Computed values

formula & symmetry & case & experiment & functional & remark & result \\
\hline
Mo2WS5Te & No. 156 & - & - & HSE06+D3(BJ) & - & calculated Eg^dir 1.370 eV; directionally averaged hole effective mass (harmonic mean) 0.790 m_e \\
PtPdFe2 & No. 119 & - & - & PBEsol+DMFT & - & highest long-lived on-site d-electron moment in the paramagnetic (PM) phase 2.715 μB; largest instantaneous d-shell moment m_inst 2.888 μB \\
BaFeAsO6 & P312 & - & - & DFT (PBEsol) & not the ground state & net magnetic moment μ 0.33 Bohr magnetons per atom \\
SnGeO2 & P4/nmm & +2% uniaxial strain along [100], other dimensions held & - & OFR2 & - & calculated band gap 0.89 eV \\
ordered Cs0.8Li0.2I & No. 166 & - & - & DFT-LDA & doubtful: it includes the strain energy of another functional's geometry & heat of formation -1.69 eV/atom \\
TiAg2Rb2Se4 & No. 21 & - & - & r2SCAN+D3(BJ)-ATM & - & directionally averaged hole effective mass (harmonic mean) 0.729 m_e \\
MgTi2Sn & P4/mmm & - & - & r2SCAN meta-GGA & - & density of states within about 0.2 eV of the Fermi energy 0.907 states/eV per atom; average Fermi velocity 3.355 10⁵ m/s; free-carrier plasma energy averaged over all directions 4.200 eV; ħω_p,ab 4.495 eV; free-carrier plasma energy in the c direction 3.536 eV; mean ρ0 × λ over crystal directions 10.95 10⁻¹⁶ Ω m² \\
AlYLuMg & No. 216 & - & - & DFT-LDA & - & lowest ω_opt(Γ) (< 0 if imaginary) 134.2 cm-1 \\
Ag2Rb2SeTe & No. 187 & under biaxial strain of -2% in the (10-10) plane & - & DFT (PBEsol) & - & E_strained − E_unstrained 3.928 meV per atom; mean in-plane stress σ∥ (positive = tensile) -1.050 GPa \\
Rb3ScAl2Sb3H3 & R3 & - & - & HSE06 hybrid DFT & - & highest Γ-point phonon frequency of the simulation cell 1610 cm-1; mixing enthalpy with respect to P3m1 RbScSbH and P3m1 RbAlSbH 17.59 meV per atom \\
AlGaTeS & No. 156 & under biaxial strain of -0.8% in the (0001) plane & - & PET-OMAD-S+D3(BJ) (machine-learned potential) & - & E_strained − E_unstrained 0.941 meV per atom; mean in-plane stress σ∥ (positive = tensile) -0.817 GPa \\
Zn2ZrSi & No. 123 & - & - & DFT-LDA & - & density of states within about 0.2 eV of the Fermi energy 0.287 states/eV per atom; average Fermi velocity 7.610 10⁵ m/s \\
Z-phase CrTaN & - & under biaxial strain of +1.5% in the (001) plane & - & optB88-vdW & - & density of states within about 0.2 eV of the Fermi energy 0.388 states/eV per atom; E_strained − E_unstrained 11.56 meV per atom; mean in-plane stress σ∥ (positive = tensile) 10.40 GPa \\
InRb2CsI6 & No. 146 & using the CsRb2YI6 cell parameters & - & r2SCAN meta-GGA & - & mean nearest-neighbor separation 3.195 Å; ⟨d⟩ from the In site to its 6 NNs 2.961 Å \\
InPd2 & No. 227 & - & - & HSE06 hybrid DFT & - & density of states within about 0.2 eV of the Fermi energy 0.497 states/eV per atom \\
NbPtSe4 & No. 10 & - & - & r2SCAN meta-GGA & doubtful: it includes the strain energy of another functional's geometry & heat of formation -0.58 eV/atom \\
alpha-SnS & Pnma & +2.4% biaxial strain in the (010) plane, other dimensions held & unstrained SnS (alpha-SnS, orthorhombic Pnma): smallest direct gap = 1.39 eV (single crystal, 27 K, spectroscopic ellipsometry) & DFT (PBEsol) & doubtful: it relaxed to a cell whose proportions differ from the given one's by over 8% & calculated Eg^dir 0.868 eV \\
SnHfScN & No. 186 & - & - & HSE06 hybrid DFT & - & calculated band gap 0.00 eV \\
ordered In0.2Ga0.8As & No. 119 & using the InGa4P5 cell parameters & - & r2SCAN meta-GGA & - & lowest ω_opt(Γ) (< 0 if imaginary) 40.90 cm-1; average ε∞ 10.53; n∞ (orientational average) 3.245 \\
zinc-blende ZnS & - & under biaxial strain of -2% in the (110) plane & unstrained ZnS (F-43m): volume = 19.78 Å³/atom (diffraction) & DFT (PBEsol) & - & cell volume per atom 18.7 Å^3/atom \\
SnCdMg2S4 & No. 160 & using the Mg2CdZnS4 cell parameters & - & DFT (PBEsol) & without LO-TO splitting & highest optical phonon frequency at Γ 382 cm-1 \\
Pb4ZrHf3Y4 & No. 12 & - & - & r2SCAN meta-GGA & - & cell volume per atom 26.5 Å^3/atom \\
Y2AsN & P4/mmm & at 5 GPa & - & WC & without LO-TO splitting & highest optical phonon frequency at Γ 314 cm-1 \\
8H-SiC & P63mc & - & SiC (3-layer polytype, F-43m): highest zone-centre phonon = 795 cm⁻¹ (Raman) & DFT (PBEsol) & without LO-TO splitting & highest optical phonon frequency at Γ 943 cm-1 \\